Computed values

Crystal & Symmetry & Case & expt. & Method & Result \\
\hline
Sc4Ru3Pd & Cmmm & - & - & GAM & volume 17.3 Å³ per atom \\
lithium hexafluorogermanate & R3 & - & Li2GeF6 (P321): volume = 10.48 Å³/atom (diffraction) & PBEsol & volume 10.8 Å³ per atom \\
FeCoPd4Ni5 & Cm & +3% biaxial strain in the (001) plane & - & r2SCAN & density of states within about 0.4 eV of the Fermi level 0.853 states/eV per atom; spin polarisation near the Fermi level -67.33 %; largest spin moment on one atom 3.303 μB; energy relative to the unstrained cell 16.51 meV/atom; mean in-plane stress, positive in tension 6.772 GPa \\
InGaAsSb & Pmmm & - & - & vdW-DF3-opt2 & density of states within about 0.2 eV of the Fermi level 0.494 states/eV per atom; mean Fermi velocity 7.301 10⁵ m/s \\